PET-OMat-S (machine-learned potential) gives InAl3P4 (P-4m2) a formation energy per atom of -0.5 eV atom⁻¹.
DFT (PBEsol) predicts that In2PSb (R3m) has an elastic tensor component C33 of 98.66 GPa, an elastic tensor component C44 of 21.22 GPa, a VRH Poisson's ratio of 0.300, a Vickers hardness (empirical model) of 3.590 GPa, a longitudinal wave velocity of the polycrystalline aggregate of 3.954 km/s and a transverse acoustic velocity v_T in polycrystalline form of 2.114 km/s.
Experiment gives unstrained B2Ti (P6/mmm) a volume of 8.59 Å³/atom (diffraction). PET-MAD-S 1.6 (machine-learned potential) gives hexagonal B2Ti (-3% (0001) biaxial strain) a volume per atom of 8 Å³/atom.
DFT (PBEsol) gives L10 CuNi an elastic tensor component C33 of 250.3 GPa, an elastic tensor component C44 of 113.0 GPa, a VRH Poisson's ratio of 0.336, a longitudinal wave velocity of the polycrystalline aggregate of 5.589 km/s, a transverse acoustic velocity v_T in polycrystalline form of 2.778 km/s and a Debye characteristic temperature from elastic data of 419.9 K.